Computed values

compound & space group & theory & result & expt. \\
\hline
YGa$_6$(201) surface & P4/nbm & RPBE & ΔE_O (RPBE) -0.68 eV; adsorption energy of CO calculated with the RPBE functional -0.66 eV; DFT-RPBE adsorption energy of atomic oxygen minus that of CO -0.02 eV & - \\
TiCu$_3$(104) surface & P4/nmm & r²SCAN & vacuum work function 4.4 eV & - \\
Li$_2$SnTeO$_6$(100) surface & Pnn2 & G0W0@r2SCAN, with the vacuum from r2SCAN & EA (G0W0) 4.70 eV; ionisation energy of the most stable surface (G₀W₀) 9.75 eV & - \\
SnTe & Pnma & r2SCAN+rVV10 & average volume per atom 32 Å^3/atom & SnTe (Fm-3m): volume 31.11 Å³/atom (diffraction) \\